Simulation summary

| compound | space group | system | functional | result | measured |
|---|---|---|---|---|---|
| Ruddlesden–Popper Sr3Ti2O7 | - | - | r2SCAN (on a learned potential's structures, which DFT didn't relax again where its forces were small, with any size correction from that potential's own relaxations) | copper interstitial migration energy along the most favorable pathway 0.187 eV | - |
| chalcopyrite ZnSiP2 | - | - | the study of doping limits (r2SCAN, against HSE06's band edges) | depth of the n-type pinning level below the bottom of the conduction band -0.065 eV; E_pin(p-type) − E_VBM -0.08 eV | - |
| CsUF6 | R-3 | (11-20) slab | r2SCAN+rVV10 | ionization energy 6.56 eV | - |
| PbZn7Ga16Ge8N32 | I-42m | - | r2SCANh | volume 11.5 Å^3/atom | - |
| Pb16CuZr12Ti3O48 | P1 | - | r²SCAN | shear modulus 49 GPa; Young modulus 126 GPa | - |
| La3GaO6 | Cmc2_1 | - | HSE06 | net spin moment 0.00 μB/atom | - |
| TiCuAl | Amm2 | (100) slab | r²SCAN | E_surf 1.81 J/m² | - |
| ZrTa24W7 | Fm-3m | - | r²SCAN | shear modulus 64 GPa; Young modulus 175 GPa | - |
| double perovskite La2MgIrO6 | - | point defect V_O (q = 0), O-rich | r²SCAN | energy of formation 4.15 eV | - |
| Ca2GdO3 | P-3m1 | - | r2SCAN+rVV10 | volume 13.8 Å^3/atom | - |
| Ba2MnTe3 | Pnma | (100) slab | r²SCAN | E_surf 0.45 J/m² | - |
| Ba2Nd2Cu2Ti2O11 | P4/mmm | - | r²SCAN | volume 12.7 Å^3/atom | volume 12.70 Å³/atom (diffraction) |
| LaRu4B4 | P4_2/n | (130) slab | r²SCAN | electron work function 4.37 eV | - |
| Zr5Ge2Te2 | Cmce | - | r2SCAN+rVV10 | K0 112 GPa | - |
| Ag3SbS4 | Pmn2_1 | - | HSE06 | calculated lowest direct bandgap 1.19 eV | - |
| BiScTe3 | Pnma | - | r2SCAN+rVV10 | volume 32.9 Å^3/atom | - |
| Sr2CrReO6 | Fm-3m | - | r²SCAN | K0 188 GPa | bulk modulus 170 GPa (powder, 295 K, energy-dispersive synchrotron XRD in a diamond anvil cell) |
| Co3Ni2 | R-3m | - | r²SCAN | shear modulus 105 GPa; Young modulus 271 GPa | - |
| alpha-GaN | - | point defect Au_i | r2SCAN, against HSE06's band edges | EC − ED 0.52 eV; min(ET − EV, EC − ET) for the deepest defect level 0.52 eV | - |
| ordered InSb0.75P0.25 | Pmm2 | - | HSE06 | calculated lowest direct bandgap 0.27 eV; calculated band gap with SOC 0.09 eV | - |
| LuCuTe2 | P3m1 | - | HSE06 | calculated Eg 1.22 eV | - |
| Cu4Si | I4/m | point defect B_i | r²SCAN | Eb of one added B atom -1.86 eV; relaxation volume Ω_rel of an interstitial boron atom 11.6 Å3; change in total magnetic moment of the cell on adding one B atom 0.00 Bohr magnetons | - |
| K2Zn5As4 | Cmcm | (100) slab | r2SCAN+rVV10 | E_surf 0.54 J/m² | - |
| Sr2(O2)F2 | C2/m | (201) slab | r²SCAN | E_surf 0.59 J/m² | - |